Computed values

With AM05, we obtain for chromium replacing vanadium in monoclinic VP2O7 [P21] (1 in 4) a total magnetic moment per cell of 5 Bohr magnetons and a largest on-site spin moment of 2.599 Bohr magnetons.
With HISS, we obtain for the (010) face of orthorhombic In2Al [Fddd] (9.7 Å film) a work function Φ of 4.10 eV.
Calculations on the (100) face of tetragonal Zr4NbN4 [I4/m] (10.6 Å film) with PBEsol yield a surface energy σ of 2.28 J/m².
With PBEsol, we obtain for tetragonal RuIr2Co [I-4m2] a K_0 of 351 GPa.
With SevenNet-0 (machine-learned potential), we obtain for the (10-11) face of rhombohedral RhPt3Pd3 [R-3] (11.4 Å film) a surface energy σ of 1.75 J/m².
With SevenNet-l3i5+D3(BJ) (machine-learned potential), we obtain for orthorhombic KZrF5 [Immm] a volume per atom of 20.6 A^3/atom. Experimentally, KZrF5 (P-1) has a volume of 13.64 Å³/atom (293 K, diffraction).
With r2SCAN+D3(BJ), we obtain for As substituting for Se (site 6 of 6) in Hf4SSe6Te [P3m1] (1 in 24) an energy of substitution of 2.11 eV.
Calculations on the (110) face of pyrite-type lead dioxide (3.8 Å film) with SG4 yield an electron affinity (EA) of 6.30 eV.
With LDA, we obtain for the (11-20) face of hexagonal LiAuC2 [P-6m2] (13.1 Å film) a theoretical E_g^dir of 1.232 eV.
With PBEsol+DMFT, we obtain for hydrogen replacing oxygen (next to 1 Hf and 2 Zr) in monoclinic HfZr2TiO8 [C2/m] (1 in 24) a highest long-lived on-site d-electron moment in the paramagnetic (PM) phase of 0.972 Bohr magnetons and a max. instantaneous d moment of 1.369 Bohr magnetons.
With PBEsol, we obtain for rhombohedral Ni6Zn8Ga [R-3] a lowest optical phonon frequency at Γ (imaginary shown as negative) of 46.27 cm⁻¹.
Calculations on gold replacing cobalt in rhombohedral Sc2Ru3Co [R-3m] (1 in 4) with PBEsol yield an energy of substitution of -0.06 eV.
With HSE12s, we obtain for a film, in (001) orientation, of PtNi2 (about 11 Å thick, with Cu for the outermost Ni) (remark: doubtful: the cells may be in different spin or electronic states, so their differences needn't come from the stated change) a magnetic moment per atom of 0.48 Bohr magnetons per atom.
With r2SCAN, we obtain for the (100) face of monoclinic AgPb2ClBr4 [C2/m] (11.9 Å film) an E_vac − E_VBM of 6.69 eV.
Calculations on rhombohedral AgSb2Te4 [R-3m] with PBEsol+D3(BJ) (remark: doubtful: it includes the strain energy of another functional's geometry) yield a formation energy per atom of -0.06 eV atom⁻¹.
With r2SCAN, we obtain for Ag substituting for Hg in HgSe [P42/mnm] (1 in 16) an energy of substitution of 0.84 eV.